ordered Hf0.5Zr1.5Au3In3 (space group I-42m), -0.8% biaxial strain in the (001) plane; PBE (remark: doubtful); strain energy 1.246 meV per atom
Sn4O7Te (space group Pmm2); PBE; DOS within ~0.4 eV of E_F 0.140 states/eV per atom
Nb (niobium) (space group Im-3m); LAK; V/N 19 Å3/atom; vs experiment: volume = 17.98 Å³/atom (diffraction)
ordered Mg0.5Zn0.5Te (space group Cmmm); HSE06; calculated E_g 2.4 eV
ordered Cd0.5Hg0.5S0.5Te0.5 (space group Pmm2); LDA; shear modulus (VRH average) 14.38 GPa; modulus of elasticity (Hill average) 39.62 GPa; polycrystalline Poisson's ratio ν (Hill average) 0.377; aggregate compressional wave velocity V_P 3.280 km s⁻¹; polycrystalline transverse sound velocity 1.455 km s⁻¹; elastic Debye temperature θ_D 159.3 K
HfMoCN (space group R3m); r2SCAN; volumetric mass density 11.24 g/cm³; mean nearest-neighbor separation 2.193 Å; lattice constant a 3.152 Å; unit-cell edge length c 15.47 Å; mean distance between the hafnium site and the 6 closest atoms 2.233 Å
Fe (space group I4/mmm); r2SCAN; V/N 11 Å3/atom; vs experiment: Fe (Im-3m): volume = 11.77 Å³/atom (300 K, diffraction)
ordered Cd0.25Zn0.75O (space group P-4m2); PBEsol+U; calculated E_g 0.4 eV; vs experiment: Cd0.25Zn0.75O (alloy, P63mc): band gap = 2.46 eV (film, near-band-edge luminescence)
Sn3S4Se2 (space group P3m1); MACE-MPA-0+D3(BJ) (machine-learned potential); bulk modulus B_0 35 GPa
ScPb2TaO6 (space group Amm2), -0.5% uniaxial strain along [001]; r2SCAN+rVV10; calculated E_g 3.2 eV
SrLi4CTe (space group R3m), at 3 GPa; PET-OMat-S (machine-learned potential); V/N 17 Å3/atom
TlGaAs2 (space group P4/mmm); PBEsol; bulk modulus B_0 61 GPa
GeO2 (germanium dioxide) (space group P4_12_12); PBE0; calculated E_g 6.3 eV; vs experiment: GeO2 (rutile, P42/mnm): band gap = 4.68 eV
SiO2 (silica) (space group I4_1/amd); WC; energy relative to the I-42d phase 23.88 meV per atom
TiVO4 (space group P-42_1m), +2% uniaxial strain along [110]; revPBE; DOS within ~0.4 eV of E_F 0.367 states/eV per atom; spin polarization around the Fermi energy 92.68 %; largest local magnetic moment (spin contribution) 1.019 μB
MoC (molybdenum monocarbide) (space group P4/nmm), at 10 GPa; r2SCAN; V/N 10 Å3/atom